| Compound | Symmetry | Case | Method | Remark | Result | experiment |
|---|---|---|---|---|---|---|
| SnPb₂Mg₂S₅ | R3m, no. 160 | uniaxial [0001] strain of -2.4% | DFT-PBEsol | - | E_strained − E_unstrained 2.862 meV per atom; uniaxial stress (tension positive) -1.689 GPa | - |
| Ga₂SrO₄ | Fd3̄m, no. 227 | - | DFT-PBEsol | without LO-TO splitting | highest-frequency Γ mode without LO–TO splitting 687 1/cm | - |
| SiCN₂ | Pmn2₁, no. 31 | ε_biax = +3% in the (001) plane, all other strains zero | DFT-PBEsol | - | lowest optical phonon frequency at Γ (imaginary shown as negative) 121.4 1/cm; direction-averaged optical dielectric constant 5.792; polarization-averaged long-wavelength refractive index 2.407 | - |
| MnCaBr₄Cl₂ | C2, no. 5 | - | r2SCAN+rVV10 | - | magnetic moment per atom 0.38 μB/atom | - |
| Pb₅CdSe₆ | C2/m, no. 12 | - | SOGGA11-X | - | theoretical Eg (direct) 2.747 eV | - |
| Lu3GaAlN5 | I4mm | on the lattice of Sc3GaAlN5 | PET-OMat-S (machine-learned potential) | without LO-TO splitting | highest-frequency Γ mode without LO–TO splitting 837 1/cm | - |
| Y2AgSn | Fm-3m | - | SCAN | - | density of electronic states g(E) within roughly 0.2 eV on either side of the Fermi level 0.843 states/eV per atom; average vF 2.880 10⁵ m/s | - |
| IrAsTe | Pmn2₁, no. 31 | biaxial ε∥ = -2%, (100) plane | SevenNet-0 (machine-learned potential) | - | E_strained − E_unstrained 7.865 meV per atom; average in-plane stress (tensile positive) -3.037 GPa | - |
| SnZnAg₂S₄ | I4̄2m, no. 121 | - | HSEsol | - | theoretical Eg (direct) 1.250 eV | - |
| rock-salt NaF | Fm-3m | -1.5% biaxial strain in the (111) plane | DFT-HSE06 | - | theoretical VBM–CBM gap 8.73 eV | unstrained NaF (NaCl structure, Fm-3m): band gap 11.6 eV |
| InSiP | R3m, no. 160 | - | DFT-r2SCAN | - | theoretical VBM–CBM gap 1.13 eV | - |
| Sc4GaAlN6 | Amm2 | on the lattice of Sc4InAlN6 | DFT-HSE06 | - | theoretical VBM–CBM gap 1.73 eV | - |
| Pt₃TeSSe₄ | P3m1, no. 156 | biaxial ε∥ = +1%, (0001) plane | HSE06+D3(BJ) | doubtful: it relaxed to a cell whose proportions differ from the given one's by over 8% | theoretical VBM–CBM gap 0.00 eV | - |
| GaAlIn₂B₂As₆ | P1, no. 1 | - | PET-OMat-S (machine-learned potential) | - | GH 41.39 GPa; Young's modulus (Voigt–Reuss–Hill average) 103.7 GPa; isotropic Poisson ratio (VRH) 0.253; Vickers hardness predicted by an empirical model 6.249 GPa; polycrystalline P-wave velocity 4.955 km s⁻¹; vt (polycrystal) 2.849 km s⁻¹ | - |
| Sc₂RbF₇ | Cmmm, no. 65 | - | DFT-PBEsol | - | heat of formation -3.78 eV per atom | - |
| VMgO₂ | C2/m, no. 12 | uniaxial [100] strain of -1% | AM05+SOC | - | magnetic moment per atom 0.00 μB/atom | - |
| Ag₂Sb | Fm3̄m, no. 225 | - | OFR2 | - | theoretical VBM–CBM gap 0.00 eV | - |
| K₆B₂Sb₃As | P1, no. 1 | - | DFT-HSE06 | - | theoretical VBM–CBM gap 1.71 eV | - |
| BaMgAgGe2 | I-4m2 | - | r2SCAN+D3(BJ) | - | heat of formation -0.49 eV per atom | - |
| SnCu₃ | I4/mmm, no. 139 | - | DFT-PBEsol | - | resistivity ρ at 300 K 5.6 μΩ cm | SnCu3 (Cmcm): resistivity 8.93 μΩ cm (polycrystal, 295 K, van der Pauw) |
| CsSbSTe | R3m, no. 160 | - | SevenNet-l3i5 (machine-learned potential) | without LO-TO splitting | highest-frequency Γ mode without LO–TO splitting 193 1/cm | - |
| TlYSSe | P6̄m2, no. 187 | -3.6% axial strain along [0001] at fixed cross-section | DFT-HSE06 | - | theoretical VBM–CBM gap 1.70 eV | - |
| Ti3VC2As2 | P3m1 | - | DFT-HSE06 | - | theoretical VBM–CBM gap 0.00 eV | - |
| AlGaInSc | Pmmm, no. 47 | - | DFT-PBEsol | - | density of electronic states g(E) within roughly 0.2 eV on either side of the Fermi level 0.428 states/eV per atom; GH 42.95 GPa; Young's modulus (Voigt–Reuss–Hill average) 109.0 GPa; isotropic Poisson ratio (VRH) 0.269; polycrystalline P-wave velocity 4.853 km s⁻¹; vt (polycrystal) 2.729 km s⁻¹ | - |
| Zn₂NaK₃Se₄ | Cm, no. 8 | - | PET-MAD-S 1.6 (machine-learned potential) | - | heat of formation -1.21 eV per atom | - |
| IrBa₂H₅ | I4mm, no. 107 | - | PBEsol+SOC | - | theoretical VBM–CBM gap 0.31 eV | - |
| SiGe | P6₃mc, no. 186 | biaxial ε∥ = -0.5%, (101̄0) plane | PET-MAD-S 1.6 (machine-learned potential) | without LO-TO splitting | highest-frequency Γ mode without LO–TO splitting 416 1/cm | Si0.5Ge0.5 (diamond-type random alloy, Fd-3m): highest zone-centre phonon 490 cm⁻¹ (film, 300 K, Raman scattering) |
| V2SiO5 | I41/amd | -4.5% uniaxial strain along [001] | DFT-PBEsol | without LO-TO splitting | highest-frequency Γ mode without LO–TO splitting 967 1/cm | - |
| B₂NP | P4̄m2, no. 115 | P = 2 GPa | DD-RSH-CAM | - | theoretical Eg (direct) 2.231 eV | - |
| TlHPbF₆ | P1, no. 1 | - | SevenNet-0 (machine-learned potential) | - | GH 8.07 GPa; Young's modulus (Voigt–Reuss–Hill average) 20.90 GPa; isotropic Poisson ratio (VRH) 0.295; polycrystalline P-wave velocity 2.244 km s⁻¹; vt (polycrystal) 1.209 km s⁻¹; Debye temperature from elastic constants 154.4 K | - |
| Cu₂ScLuO₂Se₂ | P4mm, no. 99 | - | PBEsol+U+D3(BJ)-ATM | without LO-TO splitting | highest-frequency Γ mode without LO–TO splitting 568 1/cm | - |
| In₂ScYN₄ | P4/mmm, no. 123 | biaxial ε∥ = +1.2%, (001) plane | DFT-r2SCAN | - | E_strained − E_unstrained 3.804 meV per atom; average in-plane stress (tensile positive) 3.812 GPa | - |